Simulation summary

We ran DFT (r2SCAN) on LaNi4Ga6 (space group P-6m2) and found that its enthalpy of formation is -0.48 eV atom⁻¹. When monoclinic AgCuMg₂As₂ (space group Pm) is calculated with DFT (r2SCAN), the enthalpy of formation is -0.32 eV atom⁻¹. We ran r2SCAN+rVV10 on V<sub>7</sub>Te<sub>12</sub> (space group No. 12) and found that its enthalpy of formation is -0.43 eV atom⁻¹. We ran r2SCAN+rVV10 on rhombohedral IrAg₂TlCl₆ (space group R3̄) and found that its enthalpy of formation is -0.79 eV atom⁻¹. When Ba<sub>6</sub>In<sub>2</sub>Bi (space group No. 71) is calculated with DFT (r2SCAN), the enthalpy of formation is -0.55 eV atom⁻¹. When ScMgNiZn (space group No. 216) is calculated with DFT (r2SCAN), the enthalpy of formation is -0.28 eV atom⁻¹. We ran DFT (r2SCAN) on Sc<sub>5</sub>In (space group No. 38) and found that its enthalpy of formation is -0.17 eV atom⁻¹. When FrMnCmSe3 (space group Cmcm) is calculated with r2SCAN+rVV10, the enthalpy of formation is -1.60 eV atom⁻¹. We ran r2SCAN+rVV10 on Tl<sub>2</sub>Se<sub>5</sub> (space group No. 12) and found that its enthalpy of formation is -0.19 eV atom⁻¹. We ran DFT (r2SCAN) on TiZnSn (space group No. 38) and found that its enthalpy of formation is -0.21 eV atom⁻¹. We ran r2SCAN+rVV10 on NH<sub>4</sub>SnBr<sub>3</sub> (space group No. 4) and found that its enthalpy of formation is -0.67 eV atom⁻¹. We ran DFT (r2SCAN) on Sr<sub>3</sub>CaPd (space group No. 12) and found that its enthalpy of formation is -0.29 eV atom⁻¹. We ran DFT (r2SCAN) on Mg<sub>2</sub>(SO<sub>3</sub>)(SO<sub>4</sub>) (space group No. 2) and found that its enthalpy of formation is -2.01 eV atom⁻¹. We ran DFT (r2SCAN) on Zr<sub>6</sub>Fe<sub>2</sub>In (space group No. 71) and found that its enthalpy of formation is -0.06 eV atom⁻¹. We ran DFT (r2SCAN) on Ta<sub>5</sub>Mo<sub>4</sub>Co (space group No. 123) and found that its enthalpy of formation is -0.18 eV atom⁻¹. We ran DFT (r2SCAN) on ScHf<sub>4</sub>Fe<sub>5</sub> (space group No. 123) and found that its enthalpy of formation is -0.08 eV atom⁻¹. When TaV2Ru3 (space group P4/mmm) is calculated with DFT (r2SCAN), the enthalpy of formation is -0.34 eV atom⁻¹. We ran DFT (r2SCAN) on Ti<sub>4</sub>Au<sub>3</sub>Al<sub>2</sub> (space group No. 12) and found that its enthalpy of formation is -0.43 eV atom⁻¹. When Na2NpO2Br4 (space group C2/m) is calculated with r2SCAN+rVV10, the enthalpy of formation is -1.95 eV atom⁻¹. When Sc4Co2PtZn (space group R-3m) is calculated with DFT (r2SCAN), the enthalpy of formation is -0.59 eV atom⁻¹. We ran r2SCAN+U on Co<sub>3</sub>Cr(PO<sub>4</sub>)<sub>4</sub> (space group No. 6) and found that its enthalpy of formation is -2.04 eV atom⁻¹. When Sr<sub>3</sub>Ca<sub>2</sub>LaTe<sub>6</sub> (space group No. 12) is calculated with r2SCAN+rVV10, the enthalpy of formation is -1.94 eV atom⁻¹. We ran DFT (r2SCAN) on Ni4RhCu7 (space group P-1) and found that its enthalpy of formation is 0.06 eV atom⁻¹. We ran DFT (r2SCAN) on W<sub>2</sub>BeB (space group No. 38) and found that its enthalpy of formation is -0.38 eV atom⁻¹. When La<sub>2</sub>Cu<sub>2</sub>P<sub>3</sub> (space group No. 12) is calculated with DFT (r2SCAN), the enthalpy of formation is -1.10 eV atom⁻¹. When W8Fe (space group I4/mmm) is calculated with DFT (r2SCAN), the enthalpy of formation is 0.09 eV atom⁻¹. When AgCu<sub>2</sub>SnTe<sub>4</sub> (space group No. 121) is calculated with r2SCAN+rVV10, the enthalpy of formation is -0.13 eV atom⁻¹. When Ti<sub>2</sub>N (space group No. 166) is calculated with DFT (r2SCAN), the enthalpy of formation is -1.38 eV atom⁻¹. When Ti2N (P42/mnm) is measured, the formation enthalpy is -397.4 kJ/mol (handbook value quoted as experimental). When Ba<sub>2</sub>Pd<sub>4</sub>AgIn<sub>3</sub> (space group No. 115) is calculated with DFT (r2SCAN), the enthalpy of formation is -0.59 eV atom⁻¹. We ran DFT (r2SCAN) on Hf<sub>2</sub>GaSi (space group No. 11) and found that its enthalpy of formation is -0.76 eV atom⁻¹. When Ce<sub>6</sub>CO<sub>5</sub> (space group No. 12) is calculated with DFT (r2SCAN), the enthalpy of formation is -2.68 eV atom⁻¹. When Cs<sub>2</sub>AgAlCl<sub>6</sub> (space group No. 164) is calculated with r2SCAN+rVV10, the enthalpy of formation is -1.87 eV atom⁻¹.